Calculated properties

NbMo5PtAg in Pmm2, neutral Mo vacancy (site 3 of 3), 32-atom cell by SOGGA11 => density of states within about 0.4 eV of the Fermi level 0.972 states/eV per atom
Ag2Te3 in Immm, (010) surface, 4.3 Å film by r2SCAN+D3(BJ) => surface energy 0.66 J/m2
tetragonal lanthanum orthoniobate in I4$_1$/a, Zn at the Nb position, 1 in 10 by PBEsol => calculated widest gap near the Fermi level 3.689 eV, calculated gap between filled and empty levels 0.071 eV; vs lab value: undoped LaNbO4 (monoclinic fergusonite, C2/c): band gap = 4.35 eV (powder, UV-vis diffuse reflectance)
(010) monoclinic Al1 In1 N3 Sc1 surface in C2/c, 14.0 Å film by TM => work function 4.74 eV
TaNbCrRu in P4mm by HSE06 (remark: doubtful: it includes the strain energy of another functional's geometry) => energy of formation -0.17 eV/atom
BaAu2AlSn in P4/nmm by MACE-MPA-0 (machine-learned potential) => volume 25.3 Å³/atom
monoclinic C5 Hf1 Ta2 Ti1 V1 in Pm by r2SCAN => volume 10.8 Å³/atom
monoclinic magnesium heptaboride in C2/m, O at the B position (site 1 of 5), 1 in 56 by TM (remark: doubtful: it includes the strain energy of another functional's geometry) => substitution energy 1.47 eV
Y5Ge3 in P63/mcm, Sc substituting for Ge, 16.7% Sc by optB88-vdW => density of states within about 0.4 eV of the Fermi level 0.904 states/eV per atom
Ag2ZnAsS4 in I-4 by PBEsol => density of states within about 0.4 eV of the Fermi level 0.303 states/eV per atom
cubic Ag3 Pt1 in Pm$\bar{3}$m, Al at the Ag position, 1 in 24 by HSE06 => substitution energy -1.91 eV
cubic Al1 Mn1 Ru1 Ti1 in F$\bar{4}$3m by r2SCAN => net moment 0.51 μB/atom
SrSO3 in P21/m by r2SCAN+D4 => calculated band gap 4.98 eV
(100) triclinic Cl1 I1 Rb1 surface in P$\bar{1}$, 4.6 Å film by SevenNet-0 (machine-learned potential) => surface energy 0.12 J/m2
rhombohedral Cu3 La1 S3 in R$\bar{3}$, Ti at the La position, 1 in 4 by HSE06 => lattice constant a 6.782 Å, lattice constant c 19.45 Å, mean distance from the doped site to its 6 nearest neighbours 2.634 Å, change in volume per atom -3.861 %
rhombohedral Fe1 Ga1 Se8 V3 in R3m by r2SCAN => lattice constant a 7.202 Å, lattice constant c 17.39 Å
(100) tetragonal Bi2 Cu1 U1 surface in P4/nmm, 9.0 Å film by PBEsol (remark: not the ground state) => net moment 0.63 μB/atom
Ti4Co3IrGe4 in Pm by HSE06 => calculated band gap 0.00 eV
Cu1 Hf6 Te2, slab cut parallel to the (10$\bar{1}$0) plane, about 13 Å thick (on the ordered crystal's own axes), with Sn for the outermost Hf by HISS (remark: doubtful: this k-mesh is coarse for a metal) => work function 4.46 eV
hexagonal Se3 Te1 W2 in P$\bar{6}$m2, neutral native Se interstitial, 48-atom cell, from the pure elements by r2SCAN+rVV10 (remark: doubtful: the cell, or its vacuum, may be too small for this result) => defect formation energy 1.45 eV
tetragonal Se4 Sn1 Zn2 in P$\bar{4}$2m, neutral antisite Zn on the Sn sublattice, 28-atom cell by r2SCAN => mean outward shift of the defect site's first shell of neighbours -0.110 Å, largest shift of a host atom 0.127 Å
tetragonal Mg1 Ni1 Sc1 in P4/mmm by LDA => calculated band gap 0.00 eV
tetragonal Al1 Ga2 P3 in P$\bar{4}$m2, neutral antisite Al on the Ga sublattice (site 2 of 3), 48-atom cell by r2SCAN => calculated widest gap near the Fermi level 1.851 eV, calculated gap between filled and empty levels 1.851 eV
(11$\bar{2}$0) hexagonal Ag1 Co3 Ni2 surface in P$\bar{6}$m2, 7.6 Å film by r2SCAN => net moment 1.19 μB/atom